{"formula": "TaSiC2", "sg": "Pmm2", "xc": "MS2", "D(E) averaged from about 0.2 eV below to about 0.2 eV above EF [states/eV per atom]": 0.310, "mean Fermi velocity ⟨vF⟩ [10⁵ m/s]": 4.032}
{"formula": "trigonal diiron silicide (Fe2Si)", "sg": "P-3m1", "case": "+0.8% uniaxial strain parallel to [0001]", "xc": "r²SCAN", "remark": "doubtful", "D(E) averaged from about 0.2 eV below to about 0.2 eV above EF [states/eV per atom]": 0.357, "spin polarization around the Fermi energy [%]": 65.32, "largest atomic spin magnetic moment [μ_B]": 2.767}
{"formula": "rhombohedral GdNiAl4Ge2", "sg": "R-3m", "xc": "GGA-PBEsol", "D(E) averaged from about 0.2 eV below to about 0.2 eV above EF [states/eV per atom]": 0.219, "spin polarization around the Fermi energy [%]": 7.84, "largest atomic spin magnetic moment [μ_B]": 6.777}
{"formula": "tetragonal lanthanum monobismuthide (LaBi)", "sg": "P4/mmm", "xc": "GGA-PBEsol", "D(E) averaged from about 0.2 eV below to about 0.2 eV above EF [states/eV per atom]": 0.484, "GH [GPa]": 14.12, "Hill-averaged Young's modulus [GPa]": 39.15, "C11 [GPa]": 108.4, "C12 [GPa]": 36.37, "C13 [GPa]": 31.39}
{"formula": "tetragonal MoWS6", "sg": "P4mm", "xc": "LAK", "D(E) averaged from about 0.2 eV below to about 0.2 eV above EF [states/eV per atom]": 0.207}
{"formula": "trigonal CaYLi2Sn2", "sg": "P-3m1", "xc": "vdW-DF2", "D(E) averaged from about 0.2 eV below to about 0.2 eV above EF [states/eV per atom]": 0.446}
{"formula": "tetragonal Ta2Cr", "sg": "I4/mmm", "case": "-0.5% uniaxial strain parallel to [110]", "xc": "DFT-LDA", "D(E) averaged from about 0.2 eV below to about 0.2 eV above EF [states/eV per atom]": 1.159, "mean Fermi velocity ⟨vF⟩ [10⁵ m/s]": 3.805}
{"formula": "Sc3Ni2Cd", "sg": "P4/mmm", "xc": "MS1", "D(E) averaged from about 0.2 eV below to about 0.2 eV above EF [states/eV per atom]": 0.712}
{"formula": "InBi", "sg": "P-6m2", "case": "+1% uniaxial strain along [0001]", "xc": "TM", "remark": "doubtful: it relaxed to a cell whose proportions differ from the given one's by over 8%", "D(E) averaged from about 0.2 eV below to about 0.2 eV above EF [states/eV per atom]": 0.530, "mean Fermi velocity ⟨vF⟩ [10⁵ m/s]": 10.88, "E_strain [meV atom⁻¹]": 0.563, "uniaxial stress (+ tensile, − compressive) [GPa]": 0.630}
{"formula": "monoclinic Ag6AlSn3", "sg": "Cm", "xc": "r²SCAN", "remark": "doubtful", "D(E) averaged from about 0.2 eV below to about 0.2 eV above EF [states/eV per atom]": 0.278}
{"formula": "tetragonal Nb3Al2", "sg": "P4/mbm", "case": "external pressure of 20 GPa", "xc": "WC", "D(E) averaged from about 0.2 eV below to about 0.2 eV above EF [states/eV per atom]": 0.370}
{"formula": "cubic Li2CdSn", "sg": "Fm-3m", "xc": "GGA-PBEsol", "D(E) averaged from about 0.2 eV below to about 0.2 eV above EF [states/eV per atom]": 0.327, "mean Fermi velocity ⟨vF⟩ [10⁵ m/s]": 9.501, "GH [GPa]": 19.95, "Hill-averaged Young's modulus [GPa]": 51.48, "C11 [GPa]": 48.12, "C12 [GPa]": 37.17}
{"formula": "Ti2NbSb", "sg": "Ama2", "case": "-0.75% biaxial strain in the (001) plane", "xc": "LAK", "D(E) averaged from about 0.2 eV below to about 0.2 eV above EF [states/eV per atom]": 1.209}
{"formula": "rhombohedral Mg3Ru2In2", "sg": "R-3m", "xc": "HSE", "D(E) averaged from about 0.2 eV below to about 0.2 eV above EF [states/eV per atom]": 0.279, "GH [GPa]": 46.25, "Hill-averaged Young's modulus [GPa]": 119.0, "C11 [GPa]": 187.3, "C12 [GPa]": 101.2, "C13 [GPa]": 27.72}
{"formula": "tetragonal MoW7", "sg": "P4/mmm", "xc": "LAK", "D(E) averaged from about 0.2 eV below to about 0.2 eV above EF [states/eV per atom]": 0.390}
{"formula": "hexagonal HfFeGe", "sg": "P6_3/mmc", "xc": "GGA-PBEsol", "D(E) averaged from about 0.2 eV below to about 0.2 eV above EF [states/eV per atom]": 0.833, "spin polarization around the Fermi energy [%]": -1.73, "largest atomic spin magnetic moment [μ_B]": 0.153}
{"formula": "orthorhombic LuRu2GaC", "sg": "Cmcm", "xc": "rVV10", "D(E) averaged from about 0.2 eV below to about 0.2 eV above EF [states/eV per atom]": 0.472}
{"formula": "trigonal Co7RuNi2", "sg": "P3m1", "xc": "GGA-PBEsol", "D(E) averaged from about 0.2 eV below to about 0.2 eV above EF [states/eV per atom]": 1.010, "spin polarization around the Fermi energy [%]": -49.75, "largest atomic spin magnetic moment [μ_B]": 1.675}
{"formula": "tetragonal ScTa4Fe5", "sg": "P4/mmm", "xc": "optB88-vdW+SOC", "D(E) averaged from about 0.2 eV below to about 0.2 eV above EF [states/eV per atom]": 0.756, "largest atomic spin magnetic moment [μ_B]": 1.097, "largest absolute orbital contribution to an atom's magnetic moment [μ_B]": 0.039}
{"formula": "tetragonal Ag7Ni2", "sg": "I4/mmm", "case": "I4/mmm symmetry prior to optimization", "xc": "SOGGA11", "D(E) averaged from about 0.2 eV below to about 0.2 eV above EF [states/eV per atom]": 0.725}
{"formula": "Nd2CuO4", "sg": "I4/mmm", "xc": "PBEsol+SOC", "D(E) averaged from about 0.2 eV below to about 0.2 eV above EF [states/eV per atom]": 1.405, "largest atomic spin magnetic moment [μ_B]": 2.669, "largest absolute orbital contribution to an atom's magnetic moment [μ_B]": 2.169, "measured": "ordered moment = 1.3 μB (for Nd, 0.4 K, neutron diffraction)"}
{"formula": "tetragonal CaScAl6", "sg": "P4/mmm", "case": "biaxial ε∥ = +1.5%, (001) plane", "xc": "GGA-PBEsol", "D(E) averaged from about 0.2 eV below to about 0.2 eV above EF [states/eV per atom]": 0.358, "E_strain [meV atom⁻¹]": 4.247, "mean in-plane stress σ∥ (positive = tensile) [GPa]": 2.506}
{"formula": "Ga2TeS", "sg": "P4/mmm", "case": "on the lattice of Al2TeS", "xc": "WC", "D(E) averaged from about 0.2 eV below to about 0.2 eV above EF [states/eV per atom]": 0.342, "mean Fermi velocity ⟨vF⟩ [10⁵ m/s]": 8.780}
{"formula": "MAX-phase Zr2InN", "case": "-1% uniaxial strain parallel to [0001]", "xc": "HISS", "D(E) averaged from about 0.2 eV below to about 0.2 eV above EF [states/eV per atom]": 0.332, "E_strain [meV atom⁻¹]": 0.962, "uniaxial stress (+ tensile, − compressive) [GPa]": -2.122}
{"formula": "orthorhombic Ir2NiCuAl4", "sg": "Amm2", "xc": "DFT-LDA", "D(E) averaged from about 0.2 eV below to about 0.2 eV above EF [states/eV per atom]": 0.311}
{"formula": "Nb2VC", "sg": "P63/mmc", "xc": "optB86b-vdW", "D(E) averaged from about 0.2 eV below to about 0.2 eV above EF [states/eV per atom]": 0.929, "spin polarization around the Fermi energy [%]": 9.04, "largest atomic spin magnetic moment [μ_B]": 1.336}
{"formula": "trigonal niobium subcarbide (Nb2C)", "sg": "P-3m1", "case": "biaxial ε∥ = +2%, (11-20) plane", "xc": "HSEsol", "D(E) averaged from about 0.2 eV below to about 0.2 eV above EF [states/eV per atom]": 0.190, "mean Fermi velocity ⟨vF⟩ [10⁵ m/s]": 3.426, "E_strain [meV atom⁻¹]": 15.71, "mean in-plane stress σ∥ (positive = tensile) [GPa]": 9.264}
{"formula": "tetragonal RuCu3Al5", "sg": "I-4m2", "case": "+1.2% uniaxial strain parallel to [100]", "xc": "OFR2", "D(E) averaged from about 0.2 eV below to about 0.2 eV above EF [states/eV per atom]": 0.473}
{"formula": "orthorhombic PdNiCuSn", "sg": "Pmmm", "case": "sheared by +3.6% between the [001] and [010] axes", "xc": "DFT-LDA", "D(E) averaged from about 0.2 eV below to about 0.2 eV above EF [states/eV per atom]": 0.422, "mean Fermi velocity ⟨vF⟩ [10⁵ m/s]": 5.956, "E_strain [meV atom⁻¹]": 3.553, "shear stress [GPa]": 2.391}
{"formula": "1T-platinum(IV) selenide", "sg": "P-3m1", "xc": "rev-vdW-DF2", "D(E) averaged from about 0.2 eV below to about 0.2 eV above EF [states/eV per atom]": 0.278, "mean Fermi velocity ⟨vF⟩ [10⁵ m/s]": 4.367}
{"formula": "orthorhombic ZrCo5", "sg": "Cmmm", "xc": "WC", "D(E) averaged from about 0.2 eV below to about 0.2 eV above EF [states/eV per atom]": 0.901, "spin polarization around the Fermi energy [%]": -45.19, "largest atomic spin magnetic moment [μ_B]": 1.320}
{"formula": "orthorhombic V2CoGa", "sg": "Immm", "case": "sheared by +2.25% between the [001] and [010] axes", "xc": "GGA-PBEsol", "D(E) averaged from about 0.2 eV below to about 0.2 eV above EF [states/eV per atom]": 0.888, "mean Fermi velocity ⟨vF⟩ [10⁵ m/s]": 2.521, "E_strain [meV atom⁻¹]": 1.659, "shear stress [GPa]": 1.932}